Calculated properties

Compound, Symmetry, System, Method, Remark, Result, measured
CsOsF6, R-3m, -, HSE12s, -, maximum spin magnetic moment on a single atom 1.772 μB, -
CrZrCN, R3m, -, HSE06, not the ground state, density of states within about 0.2 eV of the Fermi energy 0.108 states/eV per atom; spin polarization P close to the Fermi level 50.88 %; shear modulus (VRH average) 181.0 GPa; Young's modulus (Voigt–Reuss–Hill average) 430.1 GPa; second-order elastic constant C11 505.9 GPa; second-order elastic constant C12 120.7 GPa, -
NaCaSeCl, R3m, -, PBEsol, -, isotropically averaged refractive index n(λ → ∞) 1.975; signed birefringence (nε − nω) -0.128, -
wolframite InTaO4, P2/c, shear strain of +6.75% between the [100] and [010] directions, PBEsol, -, lowest zone-centre optic mode frequency (negative when imaginary) 101.7 cm^-1; ⟨ε∞⟩ 4.922; isotropically averaged refractive index n(λ → ∞) 2.219, -
CsAgSnCl6, P312, shear strain of +2.25% between the [11-20] and [1-100] directions, r2SCAN, -, ΔE vs. the undeformed cell 0.223 meV/atom; tangential stress 0.092 GPa, -
Cu3Al, P6_3/mmc, -, LDA, doubtful: it includes the strain energy of another functional's geometry, formation energy from the elements -0.20 eV atom⁻¹, Cu3Al (phase not stated): formation enthalpy = -16.8 kcal/mol (298 K)
La4Ag2O, I4/mmm, -, HSE12s, -, V/N 27.9 Å^3/atom, -
Ta3Pd2, I4/mmm, "under biaxial strain of +2% in the (001) plane, other dimensions fixed", r2SCAN, -, lowest zone-centre optic mode frequency (negative when imaginary) 92.40 cm^-1, -
cubic antiperovskite Ca3GeO, Pm-3m, -, HSE06, -, V/N 21.0 Å^3/atom, volume = 21.14 Å³/atom (diffraction)
Nb4Mn, I4/m, +1% biaxial strain parallel to (001), r2SCAN, -, ε⊥ (normal to the (001) plane) -0.973 %, -
MnCo2Sn3, Cmmm, "under biaxial strain of +2% in the (100) plane, other dimensions fixed", PET-OMat-S (machine-learned potential), without LO-TO splitting, highest Γ-point phonon frequency 226 cm^-1, -
Ag2CdSnS4, Pm, +4.5% strain applied along the [100] axis, GAM, "doubtful: differences from other cells or methods may come from unequal k-meshes, smearings or other settings", lowest zone-centre optic mode frequency (negative when imaginary) 30.43 cm^-1, -
CuSn, P6/mmm, -, vdW-DF2, -, density of states within about 0.2 eV of the Fermi energy 0.468 states/eV per atom, -
Hf2ZrRuN4, P4mm, -, PBEsol, without LO-TO splitting, highest Γ-point phonon frequency 734 cm^-1, -
KNa2POS3, Cm, at 0.5 GPa, r2SCAN, -, lattice parameter a 7.692 Å; unit-cell edge length b 9.535 Å; length of lattice vector c 5.717 Å; mass density 2.200 g/cm3; mean nearest-neighbor separation 2.098 Å; smallest first-neighbour distance of phosphorus 1.531 Å, -
Al2AsSb, I-42d, "+2.4% biaxial strain in the (001) plane, other dimensions held", DD-r²SCANH, -, theoretical Eg 1.85 eV, -
Ga2Al4PNAs4, Cm, -, GFN1-xTB (tight binding), without LO-TO splitting, highest Γ-point phonon frequency 453 cm^-1, -
Hf2Ni, I4/mcm, -, HSE12s, without LO-TO splitting, highest Γ-point phonon frequency 210 cm^-1, -
Mo3S5Te, P31m, in the unit cell of Hf3S5Te, rVV10, "doubtful: a control may not isolate what it is meant to, or may not be quite as described", density of states within about 0.2 eV of the Fermi energy 0.678 states/eV per atom, -
SiS2, P2_1/c, -, r²SCAN+D3(BJ), -, lattice parameter a 6.191 Å; unit-cell edge length b 7.801 Å; length of lattice vector c 5.840 Å; mass density 2.237 g/cm3; mean nearest-neighbor separation 2.128 Å; conventional-cell β 103.9 deg, "SiS2 (orthorhombic, Ibam): density = 2.04 g/cm³"
BePbN2, I-42d, -, AFQMC, -, energy of cohesion 4.167 eV atom⁻¹, -
LiAgS, Cmme, -, rSCAN, -, conduction-band effective mass 0.48 m0, -
PbGe4SiN8, R3m, -, PBEsol, without LO-TO splitting, highest Γ-point phonon frequency 797 cm^-1, -
CsLiCdSe2, I-4m2, -, r2SCAN, -, theoretical Eg 2.24 eV, -
TiMo2Ga9, Fmmm, in the unit cell of TiMo2Al9, r2SCAN, -, mean nearest-neighbor separation 2.662 Å; average Ga-site bond length (12 nearest neighbors) 2.777 Å, -
Cu2VTeS3, Cm, +0.75% biaxial strain parallel to (001), rVV10, without LO-TO splitting, highest Γ-point phonon frequency 444 cm^-1, -
YRhPO, P4/nmm, -, rSCAN, -, formation energy from the elements -2.27 eV atom⁻¹, -
orthorhombic CrB, -, shear strain of +1.2% between the [100] and [010] directions, SevenNet-l3i5 (machine-learned potential), without LO-TO splitting, highest Γ-point phonon frequency 792 cm^-1, -
Ti3Zn2In, Cmmm, -, HSE06, -, net magnetic moment μ 0.59 μB/atom, -
ordered In0.6Al0.4Sb0.6As0.4, R3m, P = 1.5 GPa, PBEsol, -, density of states within about 0.2 eV of the Fermi energy 0.035 states/eV per atom, -
Ta2MoC2Si, I4mm, -, MACE-MPA-0 (machine-learned potential), without LO-TO splitting, highest Γ-point phonon frequency 546 cm^-1, -
Ba3MgO, Pm-3m, -, SevenNet-0 (machine-learned potential), -, V/N 36.0 Å^3/atom, -